Computed values

* sylvanite (AgAuTe4): BLYP G_iso 10.4 GPa, Young's modulus of a randomly oriented polycrystal 25.9 GPa, isotropic Poisson ratio ν 0.241, elastic constant C11 39.6 GPa, elastic constant C12 10.5 GPa, elastic constant C13 15.0 GPa
* RbCoF3 in Pm-3m: revPBE calculated band-gap energy 0.9 eV
* NaI in Fm-3m: HSE06+D3 ε∞ 3.31 [experimental value: electronic permittivity 2.96 (squared refractive index extrapolated from visible to infinite wavelength)]
* Ba2HgS5 in Pnma: hybrid DFT (HSE06) ΔEf -1.3 eV per atom
* NaCl-type lithium hydride, single point on the r2SCAN geometry: r2SCAN with independent particles and HSE06's gap, at long wavelengths index of refraction (n) 1.91, optical birefringence 0.000 [experimental value: refractive index 1.9847 (at 589.2 nm, 298 K, prism refraction)]
* SmAlO3 in Pnma: optB86b-vdW bulk elastic modulus 191 GPa [experimental value: bulk modulus 198 GPa (perovskite, isotropic aggregate)]
* bismuth zinc oxyborate in Pba2, orthorhombic: HSEsol elastic constant C33 188 GPa, elastic constant C44 61.9 GPa, elastic constant C66 51.2 GPa
* NdAlGe in I41md, tetragonal: RPBE ΔEf -0.7 eV per atom